C4H5NO4S (P-1) / MACE-MPA-0+D3(BJ) (machine-learned potential) / K0: 20 GPa
GeSn11 (P31m) / GFN1-xTB (tight binding) / K0: 60 GPa
AlSbSe (P2_1/m) / HSE06+D3 / K0: 15 GPa
Ta4C3 (R-3m), on the lattice of Hf4C3 / DFT (PBEsol) / K0: 145 GPa
Mg2Cu3Si-type Co3Mn2Ge / PET-OMat-S (machine-learned potential) / K0: 135 GPa
Al2Ga2NSb3 (C2) / DFT (r2SCAN) / K0: 73 GPa
Cu4Mg4CdCa (P-1) / PET-OMat-S (machine-learned potential) / K0: 51 GPa
Mo8Cr (I4/mmm) / DFT (PBEsol) / K0: 278 GPa
Ni2Mn3 (P4/mmm) / DFT (PBEsol) (remark: doubtful) / K0: 172 GPa
ordered TiAuAl0.5In0.5 (P-4m2) / DFT (LDA) / K0: 136 GPa
Sr3BiO6 (R-3) / MACE-MPA-0 (machine-learned potential) / K0: 68 GPa
NiMg2O3 (Immm) / rigid-ion Morse (force field) / K0: 176 GPa
L12 Pt3Co / EAM (force field) / K0: 283 GPa
CdBeGeO4 (I-4) / hybrid DFT (HSE06) / K0: 109 GPa
face-centered cubic Ru / MACE-MPA-0 (machine-learned potential) / K0: 322 GPa [lab value: Ru (P63/mmc): bulk modulus = 320.8 GPa (300 K)]
Rh2MnS4 (Fd-3m) / DFT (PBEsol) / K0: 94 GPa
NiCuPt (P3m1) / EAM (force field) / K0: 147 GPa
InPd4Au (Cmmm) / DFT (r2SCAN) / K0: 162 GPa
Sn3CuPd2 (R-3c) / DFT (r2SCAN) / K0: 109 GPa
Pt8CoFe2 (C2/m) / SevenNet-l3i5 (machine-learned potential) (remark: doubtful: it relaxed to a cell whose proportions differ from the given one's by over 8%) / K0: 274 GPa
CoPt2PdSi4 (Pm) / PET-OMat-S (machine-learned potential) / K0: 171 GPa
NiFe2 (Immm) / MACE-MPA-0 (machine-learned potential) / K0: 145 GPa [lab value: NiFe2 (alloy, Fm-3m): bulk modulus = 101.6 GPa (298 K, adiabatic)]
CuIrBa2O6 (I4/m) / MACE-MPA-0 (machine-learned potential) / K0: 79 GPa
Al7Cu6Pt (P2/m) / DFT (r2SCAN) / K0: 140 GPa
SnCdPb4S6 (P2/m) / DFT (PBEsol) / K0: 62 GPa
CsCuF3 (P4/mbm) / DFT (PBEsol) (remark: doubtful) / K0: 33 GPa
CaB6 (Pm-3m) / DFT (r2SCAN) / K0: 155 GPa [lab value: bulk modulus = 170 GPa (powder, synchrotron XRD in a diamond anvil cell at room temperature)]
AuRbF6 (R-3m) / PET-MAD-S 1.6 (machine-learned potential) / K0: 18 GPa
PtBaTeS6 (P312) / MACE-MPA-0 (machine-learned potential) / K0: 38 GPa
Co3WNb (Cc) / PET-OMat-S (machine-learned potential) / K0: 229 GPa
La3CP (Cmcm) / DFT (r2SCAN) / K0: 58 GPa
TlRbLa2O4 (P-6m2) / optB88-vdW / K0: 73 GPa